Calculated properties

GLLB-SC gives ScYAl2O6 [#164] a calculated lowest direct bandgap of 7.313 eV.
rev-vdW-DF2 gives HfZrS4 [C2/m] a calculated lowest direct bandgap of 0.811 eV.
optB88-vdW gives ordered Hf0.5Ti0.5O2 [#5] (+2% equibiaxial strain in (001)) a calculated lowest direct bandgap of 3.083 eV.
GW (G0W0 from PBE) predicts that fluorite CaF2 (+0.5% equibiaxial strain in (111)) has a calculated lowest direct bandgap of 11.22 eV. When unstrained CaF2 (Fm-3m) is measured, the smallest direct gap is 12.1 eV (far-UV reflectance).
HSE06@PBE gives Ge3Si3N8 [Imm2] (+2% biaxial strain in the (001) plane) a calculated lowest direct bandgap of 3.169 eV.
HSE06@PBE gives ordered Sn0.625Ge0.375O [#8] (under 1 GPa pressure) a calculated lowest direct bandgap of 2.539 eV.
PBEsol gives 14H-SiC [#156] (-3% equibiaxial strain in (10-10)) a calculated lowest direct bandgap of 2.667 eV. In experiments on unstrained SiC (3C, F-43m), the smallest direct gap is 6.0 eV (298 K).
HSE06@PBE predicts that ordered GaSe0.625S0.375 [#8] has a calculated lowest direct bandgap of 1.993 eV.
HSE06@PBE predicts that InGa2P3 [#44] (+1% equibiaxial strain in (001)) has a calculated lowest direct bandgap of 2.035 eV.
PBE0@PBE gives perovskite CsCaF3 a calculated lowest direct bandgap of 10.06 eV.
r2SCAN+D3(BJ) gives HgZnSSe [P3m1] a calculated lowest direct bandgap of 0.743 eV.
r2SCAN gives SnSi5C6 [#8] (-2.4% equibiaxial strain in (001)) a calculated lowest direct bandgap of 2.933 eV.
PBE predicts that 10H-ZnS [P63mc] (+1% biaxial strain in the (10-10) plane) has a calculated lowest direct bandgap of 1.918 eV. In experiments on unstrained ZnS (zincblende, F-43m), the band gap is 3.54 eV (300 K, direct).
PBE gives an isolated sheet of Bi2SSeTe a calculated lowest direct bandgap of 1.223 eV.
r2SCAN predicts that ZrTiSn2S8 [C2/m] (-2.4% biaxial strain in the (001) plane) has a calculated lowest direct bandgap of 0.476 eV.
PBE+D3(BJ) predicts that ordered GaSe0.25S0.75 [#156] ((0001) plane strained biaxially by +1.6%, remaining dimensions unchanged) has a calculated lowest direct bandgap of 1.024 eV.